Simulation summary

formula & space group & method & result & measured \\
\hline
BaHgSe2 & Pmc21 & r2SCAN+rVV10 shifted to the HSE06 gap & long-wavelength refractive index 2.66; clamped-ion dielectric permittivity ε(∞) 7.08; n(589 nm) 3.00; Δn (long-wavelength limit) 0.109; Δn at 589 nm 0.500; photon energy hν at the 1 per micron onset of direct absorption 1.67 eV & - \\
ZrSc$_3$Ge$_2$C$_2$ & #156 & DFT-r2SCAN & Sc 3d partial density of states at the Fermi level per eV per Sc atom 0.21; Zr 4d partial density of states at the Fermi level per eV per Zr atom 0.40; Ge 4s partial density of states at the Fermi level per eV per Ge atom 0.016; Ge 4p partial density of states at the Fermi level per eV per Ge atom 0.25; C 2p partial density of states at the Fermi level per eV per C atom 0.027 & - \\
Nb$_3$WP$_6$O$_{24}$ & #146 & r2SCAN+U & bulk modulus K 63 GPa & - \\
Al$_2$NiY$_3$ & #62 & DFT-r2SCAN & minimum nickel–aluminum bond distance d$_{min}$ 2.54 Å; minimum yttrium–nickel bond distance d$_{min}$ 2.83 Å; minimum yttrium–aluminum bond distance d$_{min}$ 2.98 Å & - \\
GaCoFe$_2$ & #123 & DFT-r2SCAN & normalized volume derivative of the magnetic moment, (V/M)(dM/dV) 0.74; incompressibility K 158 GPa & - \\
Ba2PuO2(AsO4)2 & C2/m & r2SCAN+U & heat of formation -2.5 eV per atom & - \\
Ni-struvite (NH4NiPO4·6H2O) & - & r2SCAN+U+rVV10 & heat of formation -1.2 eV per atom & - \\
In$_4$YBr$_7$ & #12 & r2SCAN+rVV10 & b-axis electron effective mass 0.49 m_e; effective electron mass at 2° to the c direction 0.84 m_e; electron eff. mass (2° off the (100) normal) 2.6 m_e & - \\
Co$_4$Ti$_3$Sc & #123 & DFT-r2SCAN & color coordinate L* 76; CIELAB a* (+ red, − green) 1; b* -5; C* 5 & - \\
FeSrF$_5$ & #15 & r2SCAN+U & V/N 16 Å³ per atom & FeSrF5 (P21/c): volume 13.46 Å³/atom (diffraction) \\
VO$_{12}$S$_3$ & #2 & r2SCAN+rVV10 & VB effective density of states at 300 K 4.4e+20 cm^-3; ΔE to next VB (same spin) 0.14 eV; energy spacing ΔE between the α- and β-spin valence-band tops 0.29 eV & - \\
TiCr$_2$Ag$_2$S$_6$ & #162 & DFT-HSE06 & theoretical minimum direct band gap 1.48 eV & - \\
SnInAg & #46 & DFT-r2SCAN & 44 component of the elastic stiffness tensor in Voigt notation 13.6 GPa; 55 component of the elastic stiffness tensor in Voigt notation 13.7 GPa; 66 component of the elastic stiffness tensor in Voigt notation 10.9 GPa & - \\
OsEr$_4$Br$_4$ & #15 & r2SCAN+rVV10 & per-atom electron population of the occupied Er(5d) states 1.9; occupied Er 5d band center relative to the valence band maximum -2.76 eV; per-atom electron population of the occupied Os(5d) states 6.9; occupied Os 5d band center relative to the valence band maximum -2.47 eV; per-atom electron population of the occupied Br(4p) states 5.3; occupied Br 4p band center relative to the valence band maximum -5.70 eV & - \\
NbPd4Cu & C2/m & DFT-r2SCAN & average Bader volume per Nb atom 12.6 Å³; average Bader volume per Pd atom 16.1 Å³; average Bader volume per Cu atom 11.7 Å³ & - \\
SnEuF$_7$ & #4 & DFT-HSE06 & theoretical band gap 5.0 eV & - \\
CaCu2Al3 & Cmcm & DFT-r2SCAN & theoretical band gap 0.0 eV & - \\
AlZnRbAs$_2$ & #67 & r2SCAN+rVV10 & mean atoms-in-molecules (AIM) charge on Rb 0.80 e; mean atoms-in-molecules (AIM) charge on Zn 0.39 e; mean atoms-in-molecules (AIM) charge on Al 2.02 e; mean atoms-in-molecules (AIM) charge on As -1.61 e & - \\
Ca2AmSbO6 & Pc & DFT-r2SCAN & theoretical minimum direct band gap 0.64 eV; theoretical band gap with SOC 0.48 eV & - \\
InMn$_2$O$_5$ & #63 & r2SCAN+U & bulk modulus K 152 GPa & - \\
AuCuPtMg & #47 & DFT-r2SCAN & Pt 5d partial density of states at the Fermi level per eV per Pt atom 0.11; Cu 3d partial density of states at the Fermi level per eV per Cu atom 0.077; Au 5d partial density of states at the Fermi level per eV per Au atom 0.038 & - \\
Pt$_2$Pd$_8$Sb & #12 & DFT-r2SCAN & hyperbolic bandwidth 0.00 eV; interband ε$_2$ averaged over 800–2500 nm 63 & - \\
RbPdPuS3 & P21/m & r2SCAN+rVV10 & V/N 26 Å³ per atom & - \\
Na2NbSe3 & P-1 & DFT-r2SCAN & hole effective mass along a direction 7° from [01$\bar{1}$] 1.8 m_e; hole effective mass along a direction 13° from [111] 4.5 m_e; hole effective mass along a direction 23° from [1$\bar{1}$$\bar{1}$] 5.7 m_e & - \\